Within PBE, LuSc(BO3)2 (P-31c) is found to have a ΔE_f of -3.0 eV atom⁻¹.
Within r2SCAN+U, lithium nickel ruthenium oxide (Li₂Ni₃RuO₈) (Cm) is found to have a ΔE_f of -1.3 eV atom⁻¹.
Within r2SCAN, CoBa₂SbO₆ (R-3m) is found to have a ΔE_f of -2.2 eV atom⁻¹.
Within r2SCAN, α-quartz GeO₂ (spin polarisation off) is found to have a ΔE_f of -1.8 eV atom⁻¹. In experiments on GeO2 (P3121), the formation enthalpy is -1.9 eV/atom (298 K, thermochemical tables).
Within r2SCAN, Ta5Nb6Re3Os4 (Cmmm) is found to have a ΔE_f of -0.3 eV atom⁻¹.
Ca₃PCl₃ perovskite was studied in r2SCAN+rVV10, where its ΔE_f equals -2.4 eV atom⁻¹.
Within r2SCAN, cubic quadruple perovskite Mn₇PbO₁₂ is found to have a ΔE_f of -2.0 eV atom⁻¹.
Within r2SCAN+U, sodium tungsten technetium oxide (Na₂WTcO₆) (P2₁/c) is found to have a ΔE_f of -2.1 eV atom⁻¹.
potassium iodide (KI) (P6₃/mmc) was studied in r2SCAN+rVV10, where its ΔE_f equals -1.6 eV atom⁻¹. In experiments on KI (NaCl type, Fm-3m), the formation enthalpy is -327.6 kJ/mol, or -1.698 eV/atom (298 K).
cesium molybdenum chloride (CsMoCl₃) (Cmcm) was studied in r2SCAN+U+rVV10, where its ΔE_f equals -1.5 eV atom⁻¹.
Within r2SCAN+U, calcium manganese oxide (Ca₅Mn₄O₁₀) (C2/m) is found to have a ΔE_f of -2.7 eV atom⁻¹.
CdI2-type GeI₂ (P-3m1) was studied in r2SCAN+D4, where its ΔE_f equals -0.3 eV atom⁻¹. Measurements on GeI2 (P-3m1) find a formation enthalpy of -0.2689 eV/atom (powder, 298 K, solution calorimetry).
Ni3InC (Pm-3m) was studied in r2SCAN, where its ΔE_f equals -0.1 eV atom⁻¹.
CdNH₃I₂ (R3m) was studied in optB86b-vdW, where its ΔE_f equals -0.4 eV atom⁻¹.
Within HSE06, WO3 (P6mm) is found to have a ΔE_f of -2.1 eV atom⁻¹. When WO3 (monoclinic, P21/c) is measured, the formation enthalpy is -842.7 kJ/mol (298 K).
lanthanum aluminum vanadium oxide (La₂AlVO₆) (P2₁/c) was studied in r2SCAN+U, where its ΔE_f equals -3.5 eV atom⁻¹.
Within r2SCAN, Ir₉La₃Ge₄Si₂ (P-62m) is found to have a ΔE_f of -0.8 eV atom⁻¹.
Within r2SCAN+rVV10, tin sulfide (Sn₃S₁₃) (P2₁/m) is found to have a ΔE_f of -0.3 eV atom⁻¹.
LaPd6Bi (Fm-3m) was studied in r2SCAN, where its ΔE_f equals -0.5 eV atom⁻¹.
Within PBE, CsGeF₅ (Fmm2) is found to have a ΔE_f of -2.6 eV atom⁻¹.
rubidium silver molybdenum iodide (Rb₂AgMoI₆) (Fm-3m) was studied in HSE06, where its ΔE_f equals -0.9 eV atom⁻¹.
KGdPt3Sn (R3m) was studied in r2SCAN, where its ΔE_f equals -0.7 eV atom⁻¹.
BaMnCuAs2 (I-4m2) was studied in r2SCAN, where its ΔE_f equals -0.8 eV atom⁻¹.
the La-Ni compound LaNi (Cmcm) was studied in PBE, where its ΔE_f equals -0.3 eV atom⁻¹. When it is measured, the formation enthalpy is -49.6 kJ/mol (CrB type).
Within r2SCAN+D3, Sb₆O₁₃ (Cm) is found to have a ΔE_f of -1.5 eV atom⁻¹. Experiment gives Sb6O13 (Fd-3m) a formation enthalpy of -2806.8 kJ/mol (298 K).
Within PBE, Li4BO2I3 (C2) is found to have a ΔE_f of -1.7 eV atom⁻¹.
Er(OH)2Cl (P21/m) was studied in vdW-DF-cx, where its ΔE_f equals -2.2 eV atom⁻¹.
Within r2SCAN, rubidium manganese oxide (RbMnO₂) (P-4) is found to have a ΔE_f of -1.8 eV atom⁻¹.
TiOF₂ (P3₁21) was studied in r2SCAN, where its ΔE_f equals -3.6 eV atom⁻¹.
manganese gallium silicide (MnGaSi) (P4/nmm) was studied in r2SCAN, where its ΔE_f equals -0.2 eV atom⁻¹.
chromium manganese arsenide (CrMnAs) (P4/nmm) was studied in PBE, where its ΔE_f equals -0.1 eV atom⁻¹.
Within PBE, the Hf-Zr-Ni compound Hf₃ZrNi₂ (Fmm2) is found to have a ΔE_f of -0.3 eV atom⁻¹.